{"formula": "W₂Ru₄IrPt", "sg": "P1", "xc": "PET-MAD-S 1.6 (machine-learned potential)", "polycrystalline transverse sound velocity [km s⁻¹]": 2.991, "Debye temperature (elastic) [K]": 408.6}
{"formula": "Li₁₀SnP₂S₁₂", "sg": "P4₂mc", "xc": "DFT (PBEsol)", "hole conductivity effective mass (directional harmonic mean) [mₑ]": 2.144}
{"formula": "Ag2HgGeS2Te2", "sg": "Aem2", "xc": "HSE06 hybrid DFT", "computed bandgap [eV]": 1.01}
{"formula": "Sc₂CoAl", "sg": "P4/mmm", "case": "using the Sc₂CoIn cell parameters", "xc": "HISS", "computed bandgap [eV]": 0.00}
{"formula": "AuHg₂InS₄", "sg": "Pmn2₁", "xc": "MACE-MPA-0+D3(BJ) (machine-learned potential)", "V/N [Å³ per atom]": 24.9}
{"formula": "La₂PdAs₂", "sg": "P6₃/mmc", "case": "+1% (0001) biaxial strain", "xc": "DFT (PBEsol)", "near-Fermi-level density of states (DOS, window half-width ≈ 0.2 eV) [states/eV per atom]": 0.201, "E_strain [meV per atom]": 2.576, "avg. in-plane stress (+ = tension) [GPa]": 1.698}
{"formula": "CuAu₃Ag₂In₄Sn₂", "sg": "Pmm2", "xc": "PET-MAD-S 1.6 (machine-learned potential)", "ΔEf [eV atom⁻¹]": -0.11}
{"formula": "Rb₂CsNbO₄", "sg": "I4̄2m", "case": "shear strain of +3% between the [001] and [100] directions", "xc": "M06-SX", "computed lowest direct band-gap energy E_dir [eV]": 5.030}
{"formula": "MgMnIn₄Se₈", "sg": "R3m", "xc": "PET-OMat-S (machine-learned potential)", "remark": "not the ground state", "elastic stiffness constant C44 [GPa]": 13.81, "Poisson's ratio (Voigt–Reuss–Hill average)": 0.347, "vL (polycrystal) [km s⁻¹]": 3.723, "polycrystalline transverse sound velocity [km s⁻¹]": 1.801, "Debye temperature (elastic) [K]": 201.8}
{"formula": "Nb₇Sn", "sg": "I4/mmm", "case": "-1.2% (110) biaxial strain", "xc": "HSE06 hybrid DFT", "computed bandgap [eV]": 0.00}
{"formula": "NpBr4", "sg": "I41/amd", "xc": "PBEsol+SOC", "highest spin moment of any atom [μB]": 2.862, "largest magnitude of the atomic orbital moment μL [μB]": 3.589}
{"formula": "Fe₃Cu₄", "sg": "R3", "case": "+3% (101̄0) biaxial strain", "xc": "PBEsol+DMFT", "largest local d moment surviving at long times in the paramagnet [μB]": 2.106, "largest instantaneous d-shell magnetic moment [μB]": 2.503}
{"formula": "rhombohedral bismuth iron oxide", "case": "shear strain of +1.8% between the [0001] and [112̄0] directions", "measured": "unstrained BiFeO3 (perovskite, R3c): ordered moment 3.7 μB (for Fe, neutron diffraction)", "xc": "LC-ωPBE", "computed lowest direct band-gap energy E_dir [eV]": 8.577, "highest spin moment of any atom [μB]": 4.078}
{"formula": "TaW3Cu2", "sg": "Cmmm", "case": "+3% uniaxial strain along [010]", "xc": "HSE06 hybrid DFT", "near-Fermi-level density of states (DOS, window half-width ≈ 0.2 eV) [states/eV per atom]": 0.589, "E_strain [meV per atom]": 11.74, "σ (uniaxial, tension positive) [GPa]": 8.493}
{"formula": "CCl₂F₃I", "sg": "Cmce", "case": "+2.4% axial strain along [001] at fixed cross-section", "xc": "rev-vdW-DF2", "hole conductivity effective mass (directional harmonic mean) [mₑ]": 1.463}
{"formula": "chalcopyrite copper thiogallate", "sg": "I4̄2d", "case": "+1.5% [100] uniaxial strain", "measured": "unstrained CuGaS2 (chalcopyrite, I-42d): hole mass 0.69 m_e", "xc": "DFT-LDA", "hole conductivity effective mass (directional harmonic mean) [mₑ]": 0.393}
{"formula": "Na₂OsCl₆", "sg": "R3̄", "case": "-0.5% (0001) biaxial strain", "xc": "HSE06 hybrid DFT", "remark": "doubtful", "computed bandgap [eV]": 1.49}
{"formula": "Ag₂CdGeSSe₃", "sg": "P1", "xc": "HSE06 hybrid DFT", "V/N [Å³ per atom]": 25.8}
{"formula": "Co2CuNi2Al5", "sg": "Amm2", "xc": "PET-OMat-S (machine-learned potential)", "V/N [Å³ per atom]": 12.1}
{"formula": "La₄PdPt₃Si₄", "sg": "C2", "case": "+2% biaxial strain in (001), no Poisson relaxation", "xc": "mBEEF", "near-Fermi-level density of states (DOS, window half-width ≈ 0.4 eV) [states/eV per atom]": 0.608}
{"formula": "NaCrSe₂", "sg": "P3̄m1", "xc": "DFT (PBEsol)", "bulk elastic modulus [GPa]": 53}
{"formula": "trilithium nitride", "sg": "P6/mmm", "case": "-2% (0001) biaxial strain", "measured": "unstrained Li3N (hexagonal alpha-Li3N, P6/mmm): band gap 2.18 eV (single crystal, optical measurement)", "xc": "HSE06 hybrid DFT", "computed bandgap [eV]": 2.06}
{"formula": "Zr3Pt2NiSi3", "sg": "Imm2", "xc": "DFT (PBEsol)", "computed bandgap [eV]": 0.94}
{"formula": "gallium sesquiselenide", "sg": "Pnma", "xc": "mBEEF", "median photon energy hν for optical transitions [eV]": 5.612}